Computed values

Au2Ti (I4/mmm, no. 139), -2.4% biaxial strain in the (100) plane / r²SCAN / density of states N(E) averaged over approximately EF ± 0.2 eV 0.445 states/eV per atom / average electron speed at the Fermi level 3.098 10⁵ m/s / spin polarisation near the Fermi level 35.47 % / maximum spin magnetic moment on a single atom 0.429 μ_B / ΔE vs. the undeformed cell 4.618 meV atom⁻¹ / mean in-plane normal stress in the tension-positive convention -1.993 GPa
Cd2InLa3 (P4/mmm, no. 123) / PBEsol / ρλ figure of merit for c-axis transport 18.11 10⁻¹⁶ Ω m² / νH 0.358
wolframite-type InVO4 (P2/c), +1.5% biaxial strain in the (001) plane / PBEsol / ΔE vs. the undeformed cell 3.990 meV atom⁻¹ / mean in-plane normal stress in the tension-positive convention 3.795 GPa
BiSb3Te6 (Cm, no. 8) / SCAN+rVV10 / E_f -0.11 eV per atom
Ca2F6Mg (P-31m, no. 162) / r²SCAN / minimum optical phonon frequency ω_min at the Γ point (imaginary modes negative) -75.88 cm⁻¹ / relative permittivity εr (electronic contribution, averaged over directions) 2.075 / mean long-wavelength refractive index 1.440
Pb2SiO4 (dilead silicate) (I4/mmm, no. 139) / HISS (remark: doubtful: the cell is unstable against strain in DFT) / c11 192.8 GPa / c12 99.00 GPa / c13 39.98 GPa / c33 48.21 GPa / c44 -82.21 GPa
TiBr2 (titanium(II) bromide) (R3m, no. 160) / r²SCAN+D3(BJ) / computed Eg (direct) 1.034 eV
Cl6CsGeK (F-43m, no. 216) / PBEsol / average volume per atom 27.5 Å^3/atom
CaGa2Rh3 (P6/mmm, no. 191) / PBEsol / VRH shear modulus G 67.45 GPa / VRH Young's modulus 174.8 GPa / c11 207.0 GPa / c12 77.00 GPa / c13 122.0 GPa / c33 260.3 GPa
O5PbTi2 (C2, no. 5) / MACE-MPA-0 (machine-learned potential) / E_f -2.74 eV per atom
Be7CdS5Se3 (P3m1, no. 156) / r²SCAN0+SOC / computed bandgap energy 3.69 eV
LuH2Br (R-3m) / optPBE-vdW / minimum optical phonon frequency ω_min at the Γ point (imaginary modes negative) 43.69 cm⁻¹
C4Si2Ti3V3 (P3m1, no. 156), on the lattice of Ti3Ta3C4Si2 / MS1 / density of states N(E) averaged over approximately EF ± 0.4 eV 0.467 states/eV per atom
Al5CoSc (P4/mmm, no. 123) / HSE06 (remark: doubtful: it includes the strain energy of another functional's geometry) / E_f -0.45 eV per atom
AsBaGeRh2 (I4mm, no. 107), +3% biaxial strain in the (001) plane / r²SCAN / density of states N(E) averaged over approximately EF ± 0.2 eV 0.581 states/eV per atom / ΔE vs. the undeformed cell 17.58 meV atom⁻¹ / mean in-plane normal stress in the tension-positive convention 3.856 GPa
BGaLi2O4 (I-4, no. 82) / MACE-MPA-0 (machine-learned potential) / minimum optical phonon frequency ω_min at the Γ point (imaginary modes negative) 247.4 cm⁻¹
AgBa2I6Tl (R3, no. 146) / r²SCAN / density ρ 4.770 g cm⁻³ / mean nearest-neighbor separation 3.202 Å / lattice parameter a 8.451 Å / c lattice constant 22.76 Å / average distance from the Ag site to its 6 nearest neighbors 3.107 Å
CsRbK2Cd4As4 (C2/m), -1.2% uniaxial strain along [001] / MACE-MPA-0 (machine-learned potential) / ΔE vs. the undeformed cell 0.804 meV atom⁻¹ / stress along the uniaxial loading direction (positive for tension) -0.647 GPa
BaCdF4 (Cmc21, no. 36) / r²SCAN / me* 0.59 m₀
Y2LuFeO (P4/mmm), at 15 GPa / MACE-MPA-0 (machine-learned potential) / minimum optical phonon frequency ω_min at the Γ point (imaginary modes negative) 50.10 cm⁻¹
Hf3SnO8 (I-42m) / mBEEF / computed bandgap energy 4.21 eV
BaClLuO6 (P312, no. 149) / PBEsol (remark: doubtful) / hole conductivity effective mass (directional harmonic mean) 3.375 m₀
layered LiMoO2 (R-3m, no. 166), at 4 GPa / PBEsol+DMFT / maximum long-time d-shell magnetic moment in the paramagnetic phase 0.123 μ_B / maximum equal-time d-shell moment 1.619 μ_B / effective mass enhancement 1.152
LiBrF2 (P63/mmc) / HSE06 / computed Eg (direct) 2.352 eV
Ga2Si2Y (P-3m1, no. 164) / PET-OMat-S (machine-learned potential) / bulk modulus K 61 GPa
SeTe2Zn3 (Immm, no. 71) / HSE06 / E_f -0.35 eV per atom
cubic barium silicide / HSE06 / average volume per atom 25.2 Å^3/atom [observed: BaSi2 (P-3m1): volume 25.20 Å³/atom (diffraction)]
NaAgPtF6 (P312) / PBEsol / VRH shear modulus G 7.79 GPa / VRH Young's modulus 21.27 GPa / c11 54.80 GPa / c12 37.43 GPa / c13 16.30 GPa
Co2InSc (Fm-3m, no. 225) / optB86b-vdW / density of states N(E) averaged over approximately EF ± 0.2 eV 0.451 states/eV per atom / average electron speed at the Fermi level 2.778 10⁵ m/s / VRH shear modulus G 78.59 GPa / VRH Young's modulus 199.4 GPa / c11 228.6 GPa / c12 101.2 GPa
Al3As4In2P (I-4m2, no. 119) / PBEsol / E_f -0.35 eV per atom
HgI3PZn2 (Pm, no. 6), on the lattice of Zn2HgAsI3 / HSE06 / computed Eg (direct) 2.353 eV
Hf2WSi6 (C222) / HISS / computed bandgap energy 0.00 eV